Computed values

Cu2CdIn2Se3S2 [Cm] by LDA → volume 22.9 Å³/atom
In3PAsBi [Imm2] by r2SCAN+D3(BJ)-ATM+SOC → volume 30.2 Å³/atom
CaMgScWO6 [Cm] by SevenNet-0 (machine-learned potential) → volume 12.1 Å³/atom
Ag7Sn [Fm-3m], +1.5% biaxial strain in the (111) plane by N12 → volume 18.1 Å³/atom
MgPb3S4 [P3m1] by HSE06 → volume 31.4 Å³/atom
Ni3Sn [P63/mmc], +0.8% biaxial strain in the (0001) plane by PET-OMAD-S (machine-learned potential) → volume 12.5 Å³/atom [measured: unstrained Ni3Sn (P63/mmc): volume = 12.89 Å³/atom (diffraction)]
CsKPbF6 [P3m1], -1% biaxial strain in the (0001) plane by PBEsol → volume 18.1 Å³/atom
CdBe3S3Se [Pmm2], -1.5% uniaxial strain along [100] by LDA → volume 16.5 Å³/atom
Sr2LaAgF8 [I4/mmm] by MS0 → volume 16.3 Å³/atom
Mo2Cr3Fe [R-3m] by SCAN → volume 12.4 Å³/atom
RbLi2SbBr6 [R-3] by PBEsol → volume 33.4 Å³/atom
GaAl2Bi3 [Imm2] by PBEsol → volume 31.9 Å³/atom
SrAg2Se2 [P-3m1] by HSE06 → volume 25.0 Å³/atom
FeCoNi2 [P4/mmm], -2% biaxial strain in the (001) plane by MEAM (force field) → volume 11.0 Å³/atom
rock salt tantalum carbide, -1.5% biaxial strain in the (110) plane by r2SCAN → volume 10.9 Å³/atom [measured: unstrained TaC (Fm-3m): volume = 11.04 Å³/atom (diffraction)]
Mg2BN2Br [C2/c] by HSE06 → volume 15.5 Å³/atom
TiTaNbC3 [P-3m1] by r2SCAN → volume 10.9 Å³/atom
CoNi2Ga [P4/mmm] by SevenNet-0 (machine-learned potential) → volume 11.5 Å³/atom
Rh3NiAl2 [P4/mmm] by MACE-MPA-0 (machine-learned potential) → volume 13.3 Å³/atom
SrRu2O6 [P-31m] by optB88-vdW → volume 13.9 Å³/atom
NbAl3 [Pm-3m] by SCAN+rVV10 → volume 15.5 Å³/atom
CaPt3Al2 [P6/mmm] by MACE-MPA-0 (machine-learned potential) → volume 18.0 Å³/atom
SrYSi4 [I-4m2] by r2SCAN+SOC → volume 21.2 Å³/atom
platinum [I4/mmm] by LDA → volume 14.8 Å³/atom [measured: Pt (Fm-3m): volume = 15.08 Å³/atom (diffraction)]
Sr2CaZn [P4mm] by MS-B86bl → volume 40.9 Å³/atom
ZnSiPSb [I212121] by PET-OMat-S+D3(BJ) (machine-learned potential) → volume 22.6 Å³/atom
Cu2GeS2Se [Imm2], +1% biaxial strain in the (001) plane by r2SCAN → volume 19.5 Å³/atom
Au2Ga2P2SbAs [P2] by r2SCAN → volume 22.9 Å³/atom
RbAgTe [P4/nmm] by r2SCAN → volume 33.1 Å³/atom
Sn7Ge6Pb3 [Pm] by HSE06 → volume 31.4 Å³/atom
V2Ir3Al [P4/mmm] by PET-OMat-S (machine-learned potential) → volume 13.9 Å³/atom
Ba2ZrGeO6 [P4/mmm] by rigid-ion Morse (force field) → volume 13.5 Å³/atom